DFT results

| formula | space group | system | method | result | measured |
|---|---|---|---|---|---|
| Sr<sub>3</sub>Ti<sub>2</sub>SnO<sub>9</sub> | P4/mmm, no. 123 | - | r2SCAN meta-GGA | lattice constant a 3.972 Å; lattice constant c 11.88 Å; density 5.507 g/cm³; mean distance to the nearest neighbour 2.125 Å | - |
| Ti<sub>3</sub>SiO<sub>8</sub> | C2/m, no. 12 | -2% (001) biaxial strain | GFN1-xTB (tight binding) | energy relative to the unstrained cell 7.611 meV/atom; mean in-plane stress, positive in tension -6.896 GPa | - |
| Ba2SrSnH8 | P4mm | - | PBE+D3(BJ) | volume 15.3 Å³ per atom | - |
| HfZrPtAl | F-43m, no. 216 | - | DFT (PBEsol) | density 11.58 g/cm³; mean distance to the nearest neighbour 2.840 Å; lattice constant a 6.558 Å; mean distance from the Pt site to its 8 nearest neighbours 2.840 Å | - |
| LiAg<sub>3</sub>Cl<sub>4</sub> | P-43m, no. 215 | - | DFT (PBE) | bulk modulus 28 GPa | - |
| LaYAl2O6 | P4/mmm | - | SevenNet-l3i5 (machine-learned potential) | volume 10.7 Å³ per atom | - |
| Pb<sub>2</sub>CdI<sub>6</sub> | P3m1, no. 156 | - | PBE+D3(BJ) | mean electron effective mass 0.60 electron masses | - |
| TiMo | Cmmm, no. 65 | uniaxial strain ∥ [001]: +2% | MACE-MPA-0 (machine-learned potential) | lowest optical phonon at the zone centre (negative if imaginary) 166.1 cm⁻¹ | - |
| moncheite (PtTe<sub>2</sub>) | - | - | PBE+D3(BJ) | volume 24.0 Å³ per atom | volume 24.43 Å³/atom (diffraction) |
| LuNbO<sub>4</sub> | P2<sub>1</sub>, no. 4 | - | DFT (PBE) | volume 11.8 Å³ per atom | - |
| AuCoAs2 | P-3m1 | +3% biaxial strain in the (10-10) plane, other dimensions held | DFT (PBE) | mean distance to the nearest neighbour 2.526 Å; shortest distance from Co to its first shell of neighbours 2.454 Å; longest distance from Co to its first shell of neighbours 2.743 Å | - |
| Fe<sub>3</sub>SO<sub>6</sub> | R3, no. 146 | under 10 GPa | DFT (PBEsol) | density of states within about 0.2 eV of the Fermi level 0.755 states/eV per atom; spin polarisation near the Fermi level -49.85 %; largest spin moment on one atom 3.424 μB | - |
| ordered Cd<sub>0.5</sub>Zn<sub>0.5</sub>WO<sub>4</sub> | P2, no. 3 | uniaxial strain ∥ [001]: -0.8% | DFT (PBE) | lattice constant a 4.924 Å; lattice constant b 6.000 Å; lattice constant c 5.010 Å; density 7.557 g/cm³; mean distance to the nearest neighbour 1.903 Å; shortest distance from W to its first shell of neighbours 1.800 Å | - |
| B2NAs | R3m | - | PET-MAD-S 1.6 (machine-learned potential) | volume 9.8 Å³ per atom | - |
| PbSi<sub>7</sub>C<sub>8</sub> | Pm, no. 6 | - | PET-OMAD-S+D3(BJ) (machine-learned potential) | shear modulus (Hill average) 138.4 GPa; Young's modulus (Hill average) 337.6 GPa; Poisson's ratio (Hill average) 0.220; longitudinal speed of sound in a polycrystal 9.031 km/s; transverse speed of sound in a polycrystal 5.412 km/s; elastic Debye temperature 802.0 K | - |
| AgGaTe<sub>2</sub> | Aem2, no. 39 | - | PBE+D3(BJ) | formation energy -0.16 eV per atom | AgGaTe2 (I-42d): formation enthalpy -119.6 kJ/mol (298 K, EMF) |